Calculated properties

ZnO (space group P63/mmc) / vdW-DF / calculated band gap: 1.1 eV; vs measured: ZnO (P63mc): band gap = 3.37 eV (powder, 10 K, photoluminescence)
Ge3Si (space group P3m1, No. 156), +1.2% biaxial strain parallel to (0001) / GFN1-xTB (tight binding) / calculated band gap: 0.2 eV
Cd2TiGeO6 (space group R3, No. 146) / DFT-HSE06 / calculated band gap: 3.8 eV
HfSiO4 (space group F-43m), -1.5% biaxial strain in the (001) plane / GW (G0W0@PBE) / calculated band gap: 6.9 eV; vs measured: unstrained HfSiO4 (amorphous): band gap = 6.0 eV
Ba2Pd7Hg3O14 (space group C2/m, No. 12), ε_[001] = +2.4%, uniaxial / WC / calculated band gap: 0.0 eV
Sc3C2Cl (space group P-3m1, No. 164) / DFT-PBE / calculated band gap: 0.4 eV
RhCoPd2 (space group C2/m, No. 12) / DFT-PBEsol / calculated band gap: 0.0 eV
K5NBr2 (space group P4/mmm) / DFT-PBE / calculated band gap: 0.0 eV